Simulation summary

compound, symmetry, system, functional, remark, result, experiment
rock-salt lead sulfide, -, at 4 GPa, DFT-PBEsol, -, bulk modulus 77 GPa, "PbS (galena, Fm-3m) at ambient pressure: bulk modulus 58.6 GPa (single crystal, 298 K, adiabatic)"
CdBr2, -, "sheet, +1.5% biaxial strain in its plane", DFT-r2SCAN, without LO-TO splitting, ω_max(Γ) 174 cm⁻¹, -
antifluorite sodium oxide, -, +3% shear strain between [001] and [110], optB88-vdW, doubtful, hole effective mass (harmonic mean over directions) 1.311 m0, -
InGaAlSb3, P3m1, -, DFT-PBEsol, without LO-TO splitting, ω_max(Γ) 313 cm⁻¹, -
CdTe (cadmium telluride), P63/mmc, -, DFT-PBE, doubtful, density of states within about 0.4 eV of the Fermi energy 0.206 states/eV per atom, -
Sn2Si5C2Ge5, R3m, -, optB88-vdW, -, density of states within about 0.4 eV of the Fermi energy 0.097 states/eV per atom, -
RuGe, Pm-3m, -, DFT-PBE, -, V/N 14.0 Å3/atom, -
In2PAs, Pmn21, -, DFT-PBE, -, V/N 27.9 Å3/atom, -
AlBN2, P3m1, -, RPBE, -, theoretical smallest valence-to-conduction band gap at the same k-point 5.025 eV, -
Mg3CdZn2Se6, P3m1, -, PBE0@PBE, -, theoretical electronic band gap 2.90 eV, -
TiMoN2, Pmm2, -, DFT (LDA), -, lowest zone-center optical phonon frequency (negative if imaginary) 264.5 cm⁻¹, -
Si2GeN4, P21/m, -, PET-MAD-S 1.6 (machine-learned potential), -, V/N 11.0 Å3/atom, -
RuCoPdNi, Pmmm, +3% biaxial strain in the (001) plane, DFT-PBEsol, -, density of states within about 0.2 eV of the Fermi energy 1.452 states/eV per atom; spin polarization near the Fermi level -26.98 %; highest spin magnetic moment among all atomic sites 1.905 μB, -
Ba2ScVN4, P4mm, -2.4% biaxial strain in the (100) plane, DFT-PBE, -, density of states within about 0.2 eV of the Fermi energy 0.155 states/eV per atom; total energy per atom referenced to zero strain 6.600 meV atom⁻¹; mean in-plane stress (negative in compression) -2.690 GPa, -
AlCu, P-6m2, -1% uniaxial strain along [1-100], MACE-MPA-0 (machine-learned potential), -, V/N 13.4 Å3/atom, unstrained AlCu (C2/m): volume 14.03 Å³/atom (diffraction)
KHg, P-1, +3% biaxial strain in the (001) plane, DFT-r2SCAN, -, density of states within about 0.2 eV of the Fermi energy 0.470 states/eV per atom, -
LiZnSn2, P-3m1, -, MACE-MPA-0 (machine-learned potential), -, elastic constant C11 40.35 GPa; elastic constant C12 51.94 GPa; elastic constant C13 19.95 GPa; elastic constant C33 44.83 GPa; elastic constant C44 20.28 GPa, -
YbPdBi, F-43m, -, SCAN, -, density of states within about 0.2 eV of the Fermi energy 0.727 states/eV per atom; mean Fermi velocity ⟨vF⟩ 4.526 10⁵ m/s, -
HfSi5N8, I-4, -, revPBE, doubtful: it includes the strain energy of another functional's geometry, enthalpy of formation -0.72 eV atom⁻¹, -
InGa2AlO6, Cm, -0.8% biaxial strain in the (001) plane, DFT-r2SCAN, -, theoretical smallest valence-to-conduction band gap at the same k-point 3.222 eV, -
ScAl3O6, R-3, on the lattice of GaAl3O6, DFT-PBE, -, theoretical smallest valence-to-conduction band gap at the same k-point 5.696 eV, -
In5Al3P7As, Cm, -, GFN1-xTB (tight binding), -, V/N 24.4 Å3/atom, -
CoAl2, I4/mmm, -, DFT-PBE, -, lowest zone-center optical phonon frequency (negative if imaginary) 225.4 cm⁻¹, -
HfGa, P-6m2, -, DFT-PBEsol, -, enthalpy of formation -0.28 eV atom⁻¹, -